According to MACE-MPA-0+D3(BJ) (machine-learned potential), ZrPtS4 (space group P2/m) has an average volume per atom of 20.3 Å3/atom.
According to SevenNet-l3i5 (machine-learned potential), Ti3Cu2In3 (space group P-62m) has an average volume per atom of 17.8 Å3/atom.
According to r2SCAN, Cu2Al (space group C2/c) has an average volume per atom of 12.4 Å3/atom.
At the SevenNet-0 (machine-learned potential) level, B2 W0.5Mo0.5 (+1% biaxial strain in the (001) plane) shows an average volume per atom of 16.2 Å3/atom.
According to AM05, ZrV2N (space group P4/nmm) has an average volume per atom of 12.7 Å3/atom.
According to MACE-MPA-0+D3(BJ) (machine-learned potential), Ba3Ga3Si2SbO14 (space group P321) has an average volume per atom of 14.4 Å3/atom.
According to rVV10, C3H6S (space group P21/c) has an average volume per atom of 9.8 Å3/atom.
In the lab, unstrained Rh (Fm-3m) shows a volume of 13.75 Å³/atom (diffraction). According to HSE06, fcc Rh (+1.2% uniaxial strain along [111]) has an average volume per atom of 13.6 Å3/atom.